According to PET-OMAD-S (machine-learned potential), a neutral Zn-on-As antisite (next to 1 Hf, 2 La and 3 Zn) in LaZnHfAs3 in P21/m (24-atom cell, from the pure elements) has a formation energy of 1.9 eV.
According to r2SCAN, S_B in Zr₂B in R3̄m (1 in every 8 substituted) has a substitution energy E_sub of 2.1 eV.
According to HSE12s, a (110) slab of GaCo₂Ir in F4̄3m (8.2-Å-thick slab) (remark: doubtful: it includes the strain energy of another functional's geometry) has an E_surf of 1.4 J m⁻².
According to r2SCAN+D3(BJ), ZrSe₂ in P6̄m2 has a computed minimum direct energy gap of 1.190 eV. As measured, ZrSe2 (P-3m1) has a smallest direct gap of 1.61 eV.
According to r2SCAN+D3(BJ)-ATM, AlAu₂Zr₃ in Fd3̄m has a formation energy per atom of -0.5 eV atom⁻¹.
At the LDA level, Bi substituting for Si in Ti5Ge2Si in Fmmm (1 in 4) shows a density of electronic states g(E) within roughly 0.4 eV on either side of the Fermi level of 1.089 states/eV per atom.
At the r2SCAN level, HfTi3P5 in Cm shows a density of electronic states g(E) within roughly 0.4 eV on either side of the Fermi level of 0.367 states/eV per atom and a mixing enthalpy with respect to I4/m Ti₄P₅ and I4/m Hf₄P₅ of 16.76 meV/atom.
According to r2SCAN, ZnCd₃SSe₃ in P3m1 has a computed largest Eg near the Fermi energy of 1.077 eV and a computed HOMO-LUMO gap of 1.077 eV.
At the SevenNet-l3i5 (machine-learned potential) level, a neutral Sr vacancy in SrCa2Pd2 in P4/mbm (30-atom cell, from the pure elements) shows a formation energy of 0.9 eV.
At the PBEsol+D3(BJ) level, V_Cl⁰ in CuH₃NCl in I2₁3 (vs. pure elements, 48 atoms/cell) (remark: doubtful: it includes the strain energy of another functional's geometry) shows a formation energy of 4.2 eV.
At the HSE06 level, a (010) slab of MoHfN₂ in Pnma (6.0-Å-thick slab) shows an E_vac − EF of 3.9 eV.
According to LDA, a (001) thin film of Al₃Fe₄ (thickness ≈ 10 Å, indexed as {100} in the underlying cubic cell, Ga substituted for the outermost Al) has a density of electronic states g(E) within roughly 0.2 eV on either side of the Fermi level of 0.788 states/eV per atom, a spin polarization near the Fermi level of -9.89 % and a max. atomic spin moment ms of 1.984 Bohr magnetons.
At the HSE06 level, Zn_Pt⁰ (4-fold site) in Zn₄PdPt₃Ba₂ in P4̄m2 (vs. pure elements, 30 atoms/cell) (remark: doubtful: it includes the strain energy of another functional's geometry) shows a formation energy of 1.5 eV.
According to MACE-MPA-0 (machine-learned potential), Sb₂Ga₂O₄SeS in I4mm has a mean atomic volume of 16 A^3/atom.
At the HSE06 level, the (11-20) surface of CsScGeBr6 in P312 (3.5 Å film) shows a conduction band minimum below the vacuum level of 3.3 eV.
According to PBEsol+DMFT, Mg_Co⁰ in tetragonal CoMg₂H₅ (32 atoms per supercell) has a largest local d moment surviving at long times in the paramagnet of 0.077 Bohr magnetons and a largest instantaneous d-electron local moment of 1.113 Bohr magnetons.
At the r2SCAN+D3(BJ) level, PdPtIn2F12 in C2/m (remark: doubtful: the cell and its end members may not have kept one structure) shows a mixing enthalpy with respect to C2/m PtInF₆ and C2/m PdInF₆ of -25.46 meV/atom.
At the PBEsol level, the (10-10) surface of Cr2Mn in P-3m1 (10.2 Å film) shows an E_vac − EF of 4.3 eV.
At the vdW-DF-cx level, the (110) surface of BaMg3 in Fm-3m (22.0 Å film) (remark: doubtful: it includes the strain energy of another functional's geometry) shows an E_surf of 0.8 J m⁻².
At the r2SCAN level, AlCu₃Co₂Ni₆ in Immm (remark: doubtful: it includes the strain energy of another functional's geometry) shows a mixing enthalpy with respect to Immm Ni₆Cu₅Al and Immm Ni₆Co₅Al of 22.58 meV/atom.
According to r2SCAN+rVV10, a neutral Mn-on-Fe antisite in CuMnFe4O8 in F-43m (28-atom cell) has a density of electronic states g(E) within roughly 0.4 eV on either side of the Fermi level of 0.408 states/eV per atom, a spin polarization near the Fermi level of 46.33 %, a total magnetic moment per cell of 46.76 Bohr magnetons and a max. atomic spin moment ms of 4.149 Bohr magnetons.
At the r2SCAN+SOC level, a (101) slab of Cu₂Pt in I4₁/amd (10.9-Å-thick slab) (remark: doubtful: it includes the strain energy of another functional's geometry) shows an E_surf of 2.1 J m⁻².
At the HSE06 level, a (010) slab of ordered In₀.₈Al₀.₂N in Cm (3.4-Å-thick slab) shows an E_surf of 1.3 J m⁻².
According to r2SCAN, Ga2Sc3InN6 in P1 has a conduction-band effective mass of 0.35 m₀.